Computed values

Na2SnZrSe3S in #6 by HSE06 hybrid DFT -> volume 24.3 Å³/atom
CrB in Cmcm by HSE06 hybrid DFT -> volume 8.0 Å³/atom [lab value: volume 8.50 Å³/atom (diffraction)]
AuAlS2 in #13, +0.75% [001] uniaxial strain by HSE06 hybrid DFT -> volume 18.9 Å³/atom
InAl5As3Sb3 in P3m1, -1% biaxial strain in the (11-20) plane by HSE06 hybrid DFT -> volume 26.6 Å³/atom
Ge5Si3 in R3m by MACE-MPA-0 (machine-learned potential) -> volume 22.1 Å³/atom
Sr2NbO4 in I4/mmm by HSEsol -> volume 14.2 Å³/atom
CsO2Cl in #63 by DFT-LDA -> volume 20.8 Å³/atom
Ca6HfO8 in #225 by r2SCAN meta-GGA -> volume 14.4 Å³/atom
Nb2PtPd in #123 by DFT-LDA -> volume 15.7 Å³/atom
In5Al2P7 in R3m by r2SCAN meta-GGA -> volume 24.2 Å³/atom
RbBe3ZnPAs2 in #25 by mBEEF -> volume 18.7 Å³/atom
Mg3Sc6Hf2Ti in #65 by optB86b-vdW -> volume 22.4 Å³/atom
Sr2CdAgIn2 in #8 by HSE06 hybrid DFT -> volume 28.9 Å³/atom
SrZnSb in C2/m by DFT-LDA -> volume 27.2 Å³/atom
Co2ZnGe in Cmmm by rMS-RPBEl -> volume 11.6 Å³/atom
BaIrSiO6 in #149, +2% [11-20] uniaxial strain by r2SCAN meta-GGA -> volume 13.9 Å³/atom
LaPdSi in #187, -2.4% [1-100] uniaxial strain by HISS+SOC -> volume 22.3 Å³/atom
Zn3S2Se in P3m1 by Stillinger-Weber (force field) -> volume 20.9 Å³/atom
Ba2ScLiO4 in #123 by DFT (PBEsol) -> volume 16.7 Å³/atom
awaruite (Ni3Fe), -3% [110] uniaxial strain by DFT-LDA -> volume 10.1 Å³/atom [lab value: unstrained Ni3Fe (Pm-3m): volume 11.14 Å³/atom (diffraction)]
GaAl5SbAs5 in #156, -3% isotropic strain within the (0001) plane by HSE06 hybrid DFT -> volume 22.8 Å³/atom
ordered Sc0.6Al0.4N in #166, +3% isotropic strain within the (0001) plane by r²SCAN-L -> volume 10.6 Å³/atom
Ni3RhZr8 in #89 by SevenNet-l3i5 (machine-learned potential) -> volume 19.0 Å³/atom
Hg3NI3 in #6 by r²SCAN+rVV10 -> volume 30.5 Å³/atom